Computed values

- altaite (lead telluride): GW (G0W0 from PBE) calculated energy band gap 0.95 eV [measured: band gap 0.29 eV (powder, diffuse reflectance)]
- SnVTe₄ in P2/m: HSEsol magnetic moment per atom 0.00 Bohr magnetons per atom
- wurtzite SiGe in P6₃mc: PBEsol C13 28.62 GPa, C33 191.7 GPa, C44 45.11 GPa, ν_VRH 0.215, hardness (Vickers, empirical estimate) 8.643 GPa, v_L (polycrystal) 6.325 km s⁻¹
- NbHfO₄ in Pc: MACE-MPA-0 (machine-learned potential) lowest zone-center optical phonon frequency (negative if imaginary) 88.10 cm^-1
- beta-lithium phosphate, (100)-plane biaxial strain: +1.5%, cell clamped out of plane: PBE lowest zone-center optical phonon frequency (negative if imaginary) 155.5 cm^-1, mean clamped-ion dielectric constant 2.508, static refractive index n(0) averaged over directions 1.584 [measured: unstrained Li3PO4 (Pmn21): refractive index 1.566 (at 589 nm, greatest principal value, optical mineralogy)]
- cubic CsPbBr3 in Pm-3m: PBE bulk modulus K 19 GPa [measured: CsPbBr3 (orthorhombic perovskite, Pnma): bulk modulus 17.5 GPa (300 K, high-pressure synchrotron powder XRD)]
- GaAg₂Li in Fm-3m, same cell size and shape as LiAg₂Al: PET-MAD-S 1.6 (machine-learned potential) lowest zone-center optical phonon frequency (negative if imaginary) 101.0 cm^-1
- rutile-type calcium bromide, +2% strain applied along the [110] axis: MACE-MPA-0 (machine-learned potential) E(ε) − E(0) 1.647 meV atom⁻¹, uniaxial tensile stress (negative in compression) 0.752 GPa
- Ga₂TeSe, sheet, uniaxial strain of -1% parallel to the shortest primitive vector: PBE (remark: doubtful) E_vac − E_VBM 5.46 eV
- lithium tetraiodoaluminate in P-4m2: PET-OMat-S+D3(BJ) (machine-learned potential) (remark: without LO-TO splitting) highest optical phonon frequency at Γ 320 cm^-1
- rhombohedral lanthanum gallate: PBEsol unit-cell edge length a 5.526 Å, lattice constant c 13.27 Å, density 7.283 g/cc, average distance from each atom to its closest neighbor 2.060 Å, min. NN distance for Ga 1.975 Å [measured: a = 5.543, c = 13.437 Å (trigonal); LaGaO3 (perovskite, Pnma): density 7.208 g/cm³ (from unit-cell volume)]
- wurtzite AlN in P63mc, -0.5% uniaxial strain along [1-100]: PBE+D3(BJ) calculated energy band gap 4.23 eV [measured: unstrained AlN (wurtzite, P63mc): band gap 6.1 eV (0 K)]